Crystal & Space group & System & Functional & Remark & Calculated band-gap energy [eV] & lab value \\
\hline
FeNiAs$_{4}$(11$\bar{2}$0) slab & R$\bar{3}$m, no. 166 & 8.2 Å film & rSCAN & doubtful & 0.0 & - \\
Ti$_{4}$NbRuC$_{3}$N$_{3}$ & Pm, no. 6 & - & WC & - & 0.0 & - \\
Pb$_{2}$SnSiCl$_{12}$ & C2, no. 5 & - & r2SCAN+D3(BJ) & - & 2.8 & - \\
chalcopyrite magnesium silicon nitride(110) slab & I$\bar{4}$2d, no. 122 & 4.9 Å film & DFT-PBE & - & 2.0 & bulk MgSiN2 (wurtzite-type superstructure, orthorhombic, Pna21): band gap = 5.6 eV (powder, X-ray absorption and emission spectroscopy) \\